Calculated properties

| formula | space group | case | method | mean atomic volume [Å3/atom] | experiment |
|---|---|---|---|---|---|
| Sn3P4 | I-43d | at 20 gigapascals | PET-OMAD-S (machine-learned potential) | 16.6 | - |
| Ba5Nb2V2O15 | P-3m1 | - | PBE+U | 14.2 | - |
| Ni3Cu3Si2 | Pmm2 | - | PET-OMat-S (machine-learned potential) | 11.3 | - |
| gamma-CuTi-type TiAg | - | under uniaxial strain of +1.5% in the [001] direction | EAM (force field) | 17.7 | unstrained TiAg (P4/mmm): volume 17.17 Å³/atom (diffraction) |